Calculated properties

Y2CaTe4 in R-3m; r²SCAN+rVV10; average volume per atom 33.8 A^3/atom
Ga3AlAs4 in I-42m; DFT (r2SCAN); average volume per atom 22.8 A^3/atom
Zr2CsN3 in I4/mmm; HSEsol; average volume per atom 16.0 A^3/atom
PbTa4 in P4/nmm; DFT (r2SCAN); average volume per atom 20.7 A^3/atom
Mn9Cu2Al5 in P4mm; DFT (r2SCAN); average volume per atom 13.3 A^3/atom
Zn3Ir3Ni2 in Amm2; DFT (r2SCAN); average volume per atom 13.2 A^3/atom
orthorhombic As2O5; r²SCAN+rVV10; average volume per atom 12.1 A^3/atom [observed: volume 12.07 Å³/atom (diffraction)]
Hf8Sc7SrN16 in R-3m; DFT (r2SCAN); average volume per atom 11.8 A^3/atom
W3Sc2O12 in Ia-3d; DFT (r2SCAN); average volume per atom 16.8 A^3/atom [observed: W3Sc2O12 (Pbcn): volume 18.17 Å³/atom (250 K, diffraction)]
GaSc3Bi4Ba8O24 in Pm-3m; DFT (r2SCAN); average volume per atom 14.5 A^3/atom
Cu3Y2La4P3O6 in Cmcm; DFT (r2SCAN); average volume per atom 17.1 A^3/atom
GaO2H2F in P2_1/c; vdW-DF3-opt2; average volume per atom 9.0 A^3/atom
TaNb2O12P2F in P2_1/c; r²SCAN+rVV10; average volume per atom 14.3 A^3/atom
MgDy2SiO6 in P2_1/c; DFT (r2SCAN); average volume per atom 10.3 A^3/atom
CuAu7(SeO3)8 in P-1; optB86b-vdW; average volume per atom 15.6 A^3/atom
Ga2BaSi2Se8 in P422; r²SCAN+rVV10; average volume per atom 28.9 A^3/atom
ReN2H in P3m1; r²SCAN+rVV10; average volume per atom 8.9 A^3/atom
CsZnPH4Br4 in Pnma; DFT (r2SCAN); average volume per atom 24.8 A^3/atom
Cu6CsGe2 in P4/mmm; DFT (r2SCAN); average volume per atom 18.9 A^3/atom
Pt3BaSb2 in P-3m1; DFT (r2SCAN); average volume per atom 23.1 A^3/atom
TiZnN2 in Cm; r²SCAN+rVV10; average volume per atom 11.9 A^3/atom
Zn2SbN3 in Imm2; r²SCAN+rVV10; average volume per atom 12.8 A^3/atom
CoThGe2 in Immm; DFT (r2SCAN); average volume per atom 18.5 A^3/atom
Cu2SiSe2S in Cmc2_1; HSE06+D3; average volume per atom 18.9 A^3/atom
Al2Ge2O7 in C2/c; DFT (r2SCAN); average volume per atom 11.5 A^3/atom [observed: volume 11.39 Å³/atom (diffraction)]
SnNaN in R3m; r²SCAN+rVV10; average volume per atom 17.3 A^3/atom [observed: SnNaN (P63mc): volume 17.44 Å³/atom (220 K, diffraction)]
RaSr2O6 in C2/m; DFT (r2SCAN); average volume per atom 15.3 A^3/atom
Zr6RbO12 in R-3; DFT (r2SCAN); average volume per atom 15.0 A^3/atom
SnCs2GeS4 in P-1; r²SCAN+rVV10; average volume per atom 33.5 A^3/atom
V8Hf3CuO24 in P-1; hybrid DFT (HSE06); average volume per atom 13.4 A^3/atom
SrO in P6_3/mmc; DFT (r2SCAN); average volume per atom 16.9 A^3/atom [observed: SrO (Fm-3m): volume 14.99 Å³/atom (diffraction)]
Nb3MgC3 in I4_132; DFT (r2SCAN); average volume per atom 12.8 A^3/atom